DFT results

compound; space group; system; theory; remark; result; experimental value
ordered Hf0.25Ti0.75O2; No. 8; (100) biaxial strain, ε = -1%; r²SCAN; -; "longest center-to-vertex distance in the Hf coordination polyhedron 2.145 Å; strain perpendicular to the (100) plane 1.456 %"; -
Sr-Pt-Au-Ga compound Sr2PtAuGa12; No. 139; (100) biaxial strain, ε_∥ = +3%, ε_⊥ = 0; TASK; -; mean density of states in a window of roughly ±0.4 eV centred on E_F 0.263 states/eV per atom; -
InSO3H; P-1; -; GGA-PBEsol; -; mean atomic volume 12.7 Å3/atom; -
Ti-Zn-Ga compound Ti2ZnGa; No. 123; (001) biaxial strain, ε = +1.2%; TM; -; mean atomic volume 15.2 Å3/atom; -
ordered SnSe0.25S1.25Te0.5; No. 1; same cell size and shape as Pt4SeS5Te2; optB86b-vdW; -; mean density of states in a window of roughly ±0.4 eV centred on E_F 0.230 states/eV per atom; -
Ca-Pd-Zn compound Ca2Pd2Zn; No. 71; -; rMS-RPBEl; -; mean density of states in a window of roughly ±0.2 eV centred on E_F 0.398 states/eV per atom; -
Ti3Cu4; I4/mmm; -2.4% uniaxial strain along [001]; SOGGA; -; magnetic moment per atom 0.04 Bohr magnetons per atom; -
Co6AgCu; C2/m; -; HSE; doubtful: the cell isn't fully relaxed; calculated energy gap 0.00 eV; -
LiSbS2; No. 62; -; rev-vdW-DF2; doubtful: two programs disagree under rev-vdW-DF2; mean atomic volume 22.0 Å3/atom; -
gallium bromide (GaBr2); No. 12; at 1.5 GPa; r2SCAN+rVV10; -; "cell parameter a 9.528 Å; unit-cell parameter b 7.103 Å; length of lattice vector c 5.257 Å; crystal density 4.391 g/cc; average nearest-neighbor distance 2.359 Å; minimum distance from Br to its nearest neighbors 2.308 Å"; GaBr2 (phase not stated) at ambient pressure: density 3.471 g/cm³
Mg-Pt compound Mg5Pt3; No. 65; -; HSE12s; -; calculated energy gap 0.00 eV; -
zirconium indium boride (Zr2InB); No. 166; -; r2SCAN+rVV10; -; calculated energy gap 0.00 eV; -
C10H8I2N2Pt; No. 15; at 6 GPa; TM; doubtful; hole effective mass (harmonic mean over directions) 1.973 m0; -
tantalum gallium silicide (Ta6GaSi); No. 187; -; TM; -; mean atomic volume 16.9 Å3/atom; -
Lu-Co-Zn compound Lu3Co2Zn; No. 123; -; r²SCAN; -; "speed of sound (shear waves, polycrystal) 2.199 km s⁻¹; Debye temperature Θ_D from the average sound velocity 273.6 K"; -
chalcopyrite ZnGeP2; -; -; vdW-DF2; -; calculated energy gap 0.42 eV; band gap 2.0 eV (single crystal, absorption edge and electroreflectance)
VReS4; Cm; at 4 GPa; LDA; -; mean density of states in a window of roughly ±0.2 eV centred on E_F 0.394 states/eV per atom; -
PdCu4Sn; F-43m; -; HSE; doubtful: it includes the strain energy of another functional's geometry; enthalpy of formation -0.12 eV/atom; -
indium sulfide (InS); No. 58; applied [010]–[001] shear of +3%; GGA-PBEsol; -; "hole effective mass (harmonic mean over directions) 0.322 m0; strain energy per atom 1.434 meV/atom; shearing stress 0.670 GPa"; -
Mn3FeAl4; P4/mmm; -3% uniaxial strain along [001]; GGA-PBEsol; -; mean transverse normal strain 1.208 %; -
gallium tantalum oxide (GaTaO4); No. 18; -; HSE12; doubtful: it includes the strain energy of another functional's geometry; relative energy vs. P2/c ordering 45.94 meV/atom; -
CoNi5Si3; I-4m2; on the lattice of CoPt5Si3; LDA; -; mean density of states in a window of roughly ±0.2 eV centred on E_F 0.622 states/eV per atom; -
MoSi4C5; R3m; -; PBEsol+DMFT; -; "largest screened d-shell local moment in the paramagnetic phase 0.111 μ_B; largest instantaneous d-electron local moment 1.741 μ_B; QP mass enhancement 1.123"; -
Nb-Cu compound NbCu3; No. 225; -; HSE; -; "mean density of states in a window of roughly ±0.2 eV centred on E_F 0.240 states/eV per atom; mean magnitude of the group velocity on the Fermi surface 5.788 10⁵ m/s"; -